Simulation summary

We ran GGA-PBEsol on PbSiO$_4$ [Pmn2$_1$] and found that its computed band gap is 0.32 eV. When RuPt [P4/mmm] (lattice parameters set to FeRu values) is calculated with MACE-MPA-0 (machine-learned potential), the lowest optical phonon at the zone centre (negative if imaginary) is 238.3 cm⁻¹. When CoFeNi6 [Cmmm] is calculated with GGA-PBEsol, the volume is 10.5 Å³/atom. We ran PET-OMAD-S (machine-learned potential) on PtMgPb [Imma] and found that its bulk modulus is 74 GPa. We ran SevenNet-l3i5 (machine-learned potential) on GeCdZn4O6 [Cm] and found that its bulk modulus is 100 GPa. When LiEuGdTe3 [Pnma] is calculated with PBE+U, the largest spin moment on one atom is 6.890 μB. We ran MACE-MPA-0 (machine-learned potential) on Sn$_4$SSe$_3$ [Pmmm] and found that its shear modulus (Hill average) is 19.79 GPa and its Young's modulus (Hill average) is 52.41 GPa. We ran PBE+D3(BJ) on BiP [P63mc] and found that its energy relative to the R3m structure is 217.8 meV/atom. When Li2PdAl [F-43m] is calculated with LAK, the density of states within about 0.2 eV of the Fermi level is 0.353 states/eV per atom and the mean Fermi velocity is 9.036 10⁵ m/s. We ran PET-OMAD-S (machine-learned potential) on BeZn3S4 [P3m1] and found that its formation energy is -0.86 eV/atom. We ran DFT-LDA on Pt$_2$CuAl [P4/mmm] (-1.5% [110] uniaxial strain) (remark: doubtful) and found that its uniaxial stress, positive in tension is -4.773 GPa. When ZrTa$_2$Fe [P4/mmm] is calculated with DFT-LDA, the density is 12.89 g/cm³, the mean distance to the nearest neighbour is 2.699 Å, the lattice constant a is 3.022 Å, the lattice constant c is 7.180 Å and the mean distance from the Zr site to its 12 nearest neighbours is 3.012 Å. When MgCo$_6$Ge$_6$ [P6/mmm] (+1.5% (0001) biaxial strain) is calculated with GGA-PBEsol, the volume is 13.0 Å³/atom. As measured, unstrained MgCo6Ge6 (P6/mmm) has a volume of 13.27 Å³/atom (diffraction). When Ir$_2$Pd [I4/mmm] ((001)-plane biaxial strain: +1.6%, cell clamped out of plane) is calculated with PET-OMat-S (machine-learned potential), the energy relative to the unstrained cell is 13.70 meV/atom and the mean in-plane stress, positive in tension is 8.861 GPa. When AlBP2 [Amm2] is calculated with r2SCAN+rVV10, the density of states within about 0.4 eV of the Fermi level is 0.062 states/eV per atom. When AuAl [Pm-3m] is calculated with DFT-LDA, the volume is 15.6 Å³/atom.